How well do first-principles methods describe C5H5NO3S (P21/c)?

Volume. Calculations give 10.28 Å³/atom with MACE-MPA-0+D3(BJ) (machine-learned potential), 9.41 Å³/atom with r2SCAN+rVV10, 9.628 Å³/atom with PET-OMat-S+D3(BJ) (machine-learned potential), 9.649 Å³/atom with rVV10, 9.508 Å³/atom with r2SCAN+D3(BJ), 9.704 Å³/atom with HSE06+D3 and 9.673 Å³/atom with HSE06+D3(BJ). Measurements give 10.26 Å³/atom (298 K, diffraction).